Computed values

GW (G0W0 from HSE06) run on LiLaSe2 (space group P-3m1) finished: calculated Eg = 2.97 eV
rev-vdW-DF2 run on Bi3AsSe6 (space group No. 160) finished: calculated Eg = 0.19 eV
HSE run on InCdSb (space group P63mc) finished: calculated Eg = 0.00 eV
optB86b-vdW run on AgCuZr4 (space group No. 123), in the unit cell of Zr4AuAg finished: calculated Eg = 0.00 eV
r2SCAN+rVV10 run on Zr3S4Te2 (space group P-3m1), +1% biaxial strain in the (0001) plane, other dimensions held finished: calculated Eg = 0.00 eV
LAK run on Li3CoO4 (space group Cmmm), on the lattice of Li3IrO4 finished: calculated Eg = 0.48 eV
HISS run on ZnPd6Hf (space group No. 123) finished: calculated Eg = 0.00 eV
HSE run on WV3Si3Ge (space group Pm) finished: calculated Eg = 0.00 eV
MN12-SX run on CdCa2O3 (space group No. 71) finished: calculated Eg = 3.66 eV
LAK run on ZnPdIrCa2 (space group No. 8) finished: calculated Eg = 0.00 eV
HISS+SOC run on ordered CdSe0.6Te0.4 (space group No. 12) finished: calculated Eg = 0.00 eV; vs lab value: CdSe0.6Te0.4 (hexagonal, P63mc): band gap 1.55 eV (film, optical absorption)
HISS run on Ga3NP2 (space group No. 25) finished: calculated Eg = 0.64 eV
r²SCAN run on ordered GaSb0.5P0.5 (space group No. 115) finished: calculated Eg = 0.49 eV
LC-ωPBE run on AZTS (Ag2ZnSnS4) (space group No. 82), P = 8 GPa finished: calculated Eg = 6.88 eV
GGA-PBEsol run on rhombohedral C3S, ε_[0001] = +0.5%, uniaxial finished: calculated Eg = 3.29 eV
mTASK run on In2Si2S3O3 (space group P1), +2% uniaxial strain along [001], other dimensions held finished: calculated Eg = 2.85 eV